First-principles data

| Compound | Space group | System | experimental value | Method | Remark | Formation energy per atom [eV/atom] |
|---|---|---|---|---|---|---|
| hexagonal Si2Y | - | - | - | RPA@r2SCAN | - | -0.50 |
| ZrGa6 intermetallic | Fm-3m | - | - | DFT-LDA | - | -0.26 |
| ordered CsZnSb0.5P0.5 | P-6m2 | - | - | TPSS | - | -0.32 |
| cubic PbZrO3 | Pm-3m | - | - | MACE-MPA-0 (machine-learned potential) | - | -2.54 |
| YAuGa intermetallic | C2/m | - | - | AM05 | doubtful: it includes the strain energy of another functional's geometry | -0.84 |
| CuAu-type CuInS2 | - | - | CuInS2 (I-42d): formation enthalpy -221.7 kJ/mol, or -0.5744 eV/atom | GGA-PBEsol | - | -0.51 |
| TiIr2Ge | Fm-3m | - | - | r²SCAN | - | -0.44 |
| Sb2SiTe4 | R-3m | R-3m site ordering, fraction of unlike pairs = 20% | - | r2SCAN+rVV10 | - | 0.01 |
| AsB2In4N4P | Cm | - | - | HSE | doubtful: it includes the strain energy of another functional's geometry | -0.11 |
| strontium tantalum selenide (Sr6TaSe8) | Fm-3m | - | - | SevenNet-0 (machine-learned potential) | - | -1.75 |
| Ta3Hf2W3 | Immm | - | - | GGA-PBEsol | - | 0.04 |
| NbMoRu2Co4 intermetallic | Cmmm | - | - | r²SCAN | doubtful: it includes the strain energy of another functional's geometry | 0.04 |
| Bi3FeMnO14Sb3 | R-3m | - | - | GGA-PBEsol | not the ground state | -1.41 |
| Ru7Ag | Fmm2 | - | - | PET-OMat-S (machine-learned potential) | - | 0.28 |
| NbWMo2Co12 intermetallic | P-6m2 | - | - | PET-OMat-S (machine-learned potential) | - | -0.10 |
| ruthenium cobalt silicide (Ru6CoSi7) | P4/mmm | - | - | AM05 | doubtful: it includes the strain energy of another functional's geometry | -0.74 |
| Al2STe2 | Imm2 | - | - | HSE | - | -0.74 |
| ScTi2In3 intermetallic | Cmmm | - | - | r²SCAN | - | -0.32 |
| AuNa2AsS4 | Pmn21 | - | - | r²SCAN | - | -0.62 |
| BaFe2Ga5 | Immm | - | - | SevenNet-0 (machine-learned potential) | - | -0.22 |
| strontium magnesium telluride (Sr4MgTe5) | I4/mmm | - | - | MACE-MPA-0 (machine-learned potential) | - | -1.53 |
| TiTaMo4 intermetallic | Cmmm | - | - | r²SCAN | - | -0.17 |
| ordered Na3OCl0.5Br0.5 | Cmmm | - | - | r²SCAN | - | -1.65 |
| NaTlAu2I4 | I222 | - | - | GAM | doubtful: it includes the strain energy of another functional's geometry | -0.67 |